crystal  space group  case  theory  remark  result  experiment
C1 Ge6 Si1  P3m1  phosphorus substituting for germanium (site 5 of 6), 1 out of 24  PBE  -  unit cell dimension a 3.855 Å; c 12.65 Å; average nearest-neighbor distance at the 4-coordinate dopant site 2.397 Å; relative change in volume per atom -0.545 %  -
Al2 Ga1 In3 N6  P1  -  r²SCAN  -  unit cell dimension a 3.312 Å; cell parameter along the b axis 5.387 Å; c 8.894 Å  -
Cd1 Mg5 O6  C2/m  neutral magnesium monovacancy (site 1 of 3), 24-atom supercell  PBE0  doubtful: the step to a band edge, which was taken from another method's bands, may not hold here  theoretical HOMO-LUMO gap 0.000 eV  -
Al2 H2 O3 S1  -  2D sheet  PET-OMat-S (machine-learned potential)  -  average in-plane Young's modulus Y2D 160.2 N/m  -
Li2CSe3  P63/mcm  neutral Se vacancy, 36-atom cell  PBE  -  avg. 1NN radial relaxation around the defect (+ outward, − inward) 0.552 Å; maximum host-atom displacement Δr_max 1.260 Å  -
Cu2 La1  P6/mmm  (10-11)-oriented surface, d_slab = 13.2 Å  MS2  -  density of states within about 0.2 eV of the Fermi energy 0.740 states/eV per atom  -
antifluorite Mg2Sn  Fm-3m  (111) surface, 3.9 Å film  SevenNet-l3i5 (machine-learned potential)  -  γ_surf 0.4 J/m2  -
Si2GeC  P-4m2  -  PBE  doubtful: it includes the strain energy of another functional's geometry  energy of mixing ΔE_mix (reference states: SiGe and SiC, both in space group F-43m) 428.8 meV atom⁻¹  -
As1 Fe1 Na1  P4/nmm  (100)-oriented surface, d_slab = 7.9 Å  r²SCAN  doubtful  workfunction 3.2 eV  As1 Fe1 Na1 (P4/nmm): work function = 2.45 eV (on the (001) face, by laser photoemission, on a cleaved crystal)
C1 Hf1 N2 Ti2  I4/mmm  (110)-oriented surface, d_slab = 6.6 Å  PBEsol  -  workfunction 3.1 eV  -
Hf1 S6 Sn2  C2/m  -  PET-OMat-S+D3(BJ) (machine-learned potential)  -  lowest ω_opt(Γ) (< 0 if imaginary) 43.98 1/cm  -
demicheleite-(I) (BiSI)  Pnma  (010)-oriented surface, d_slab = 8.3 Å  HSE06@PBE  -  electron affinity (EA) 3.8 eV  BiSI (Pnma): electron affinity = 4.3 eV (film, nanostructure, UPS ionisation energy minus optical gap)
B2 Ga4 P5 Sb1  P3m1  neutral phosphorus on the boron site (site 2 of 2), 36 atoms per supercell, pure elements as reference  PBE  -  ΔEf -0.1 eV  -
Ag2 Ba1 S4 Sn1  I222  (001)-oriented surface, d_slab = 12.5 Å  HSE06@PBE  -  theoretical Eg (direct) 1.870 eV  -
Mo6 W1  C2/m  -  PET-OMAD-S (machine-learned potential)  -  heat of formation 0.0 eV/atom  -
Bi3 Sb1 Te6  Pm  2D sheet, layer count 1  LDA  -  directionally averaged hole effective mass (harmonic mean) 0.440 m₀  -
Hf1 O4 Sn1  P21/m  (100)-oriented surface, d_slab = 11.3 Å  r²SCAN  -  γ_surf 1.5 J/m2  -
Al3 As2 P1  I-4m2  neutral arsenic monovacancy, 54 atoms per supercell, pure elements as reference  PBE  doubtful: it includes the strain energy of another functional's geometry  ΔEf 3.7 eV  -
Ge1 O8 Si1 Sn2  C2  -  r²SCAN  -  heat of formation -1.9 eV/atom  -
Ni3 O6 S1  R3  neutral nickel monovacancy (site 2 of 3), 40-atom supercell  PBE+U  -  total spin moment ms of the cell 8 μB; largest single-site spin moment (m_max) 1.797 μB  -
Au5 Cu1 Sn6  R-3  neutral gold monovacancy (site 3 of 3), 24 atoms per supercell, pure elements as reference  WC  doubtful: it includes the strain energy of another functional's geometry  ΔEf 0.7 eV  -
GaAl4P4As  Cm  -  mBJ  -  theoretical largest spacing between adjacent energy levels near the Fermi level 2.222 eV; theoretical HOMO-LUMO gap 2.222 eV  -
O8 Sc1 Ta2 Y1  P2  -  SevenNet-0 (machine-learned potential)  -  transverse acoustic velocity vT in polycrystalline form 2.805 km/s; Debye temperature ΘD from the average sound velocity 402.5 K  -
half-Heusler LuPtBi  F-43m  (110) surface, 6.9 Å film  PBE  -  workfunction 3.8 eV  -